hcp Na by MACE-MPA-0 (machine-learned potential) (remark: without LO-TO splitting) → highest Γ-point phonon frequency 121 1/cm
Al2S3 (Cc) by PET-OMat-S (machine-learned potential) (remark: without LO-TO splitting) → highest Γ-point phonon frequency 491 1/cm
wurtzite AlSb (P63mc), -0.75% biaxial strain in the (10-10) plane by PBEsol (remark: without LO-TO splitting) → highest Γ-point phonon frequency 324 1/cm [expt.: unstrained AlSb (F-43m): highest zone-centre phonon = 319 cm⁻¹ (infrared reststrahlen reflectivity)]
Li2CuSb (Fm-3m) by PBEsol (remark: without LO-TO splitting) → highest Γ-point phonon frequency 398 1/cm
In3PAs2 (Cmc21) by PBEsol (remark: without LO-TO splitting) → highest Γ-point phonon frequency 315 1/cm
CuSnO2 (P4mm) by PBE+D3(BJ) (remark: without LO-TO splitting) → highest Γ-point phonon frequency 530 1/cm
Na2CdSn (P63/mmc) by PBEsol (remark: without LO-TO splitting) → highest Γ-point phonon frequency 173 1/cm
Na2O (Pn-3m) by PBEsol (remark: without LO-TO splitting) → highest Γ-point phonon frequency 431 1/cm
ZnGeN2 (R-3m) by optB88-vdW (remark: without LO-TO splitting) → highest Γ-point phonon frequency 611 1/cm [expt.: ZnGeN2 (Pna21): highest zone-centre phonon = 785.9 cm⁻¹ (single crystal, polarized micro-Raman)]
AlCuRh (P3m1), at 9 GPa by r2SCAN (remark: without LO-TO splitting) → highest Γ-point phonon frequency 393 1/cm
MgNiO2 (R-3m) by PBEsol (remark: without LO-TO splitting) → highest Γ-point phonon frequency 534 1/cm
ZnSnSeTe (R3m) by LDA (remark: without LO-TO splitting) → highest Γ-point phonon frequency 188 1/cm